Computed values

With r2SCAN, we obtain for Cu₂B₂O₃I₂ (C2) a cell volume per atom of 18.8 Å³ per atom. In the lab, YOF (R-3m) shows a volume of 13.10 Å³/atom (diffraction). With r2SCAN, we obtain for rhombohedral YOF (R3̄m) a cell volume per atom of 13.1 Å³ per atom. Calculations on Hf₄KRbSb₄ON (P4/mmm) with r2SCAN yield a cell volume per atom of 26.4 Å³ per atom. Calculations on Al₆Rb₇Si₆ (I4/mmm) with r2SCAN+rVV10 yield a cell volume per atom of 30.6 Å³ per atom. Calculations on Hf8Zr8C12F9 (P-3m1) with PBEsol yield a cell volume per atom of 12.7 Å³ per atom. Calculations on Ga₃Au₃Zr₂K (P6̄m2) with r2SCAN yield a cell volume per atom of 21.6 Å³ per atom. With r2SCAN, we obtain for Li4Ir3Al5 (Imm2) a cell volume per atom of 13.5 Å³ per atom. Calculations on TiBe₂N₂ (P6₃/mmc) with r2SCANh yield a cell volume per atom of 7.5 Å³ per atom. With r2SCAN, we obtain for SnCr₈Pb₇O₃₂ (P1) a cell volume per atom of 14.7 Å³ per atom. With r2SCAN, we obtain for Al₃Fe₃Si₂ (Pnna) a cell volume per atom of 12.5 Å³ per atom. Calculations on SrLaAsS (R3m) with r2SCAN+rVV10 yield a cell volume per atom of 28.7 Å³ per atom. Calculations on Ga₃AsS₃ (P222₁) with r2SCAN+rVV10 yield a cell volume per atom of 21.7 Å³ per atom. Calculations on NdBi11SbOSe7 (Cm) with r2SCAN yield a cell volume per atom of 31.4 Å³ per atom. Calculations on TlTi₁₁Ge₁₁TaO₄₈ (Amm2) with r2SCAN yield a cell volume per atom of 10.2 Å³ per atom. With r2SCAN, we obtain for antiperovskite Co₄N a cell volume per atom of 10.2 Å³ per atom. With r2SCAN, we obtain for Sm3TaN4 (C2/c) a cell volume per atom of 14.2 Å³ per atom.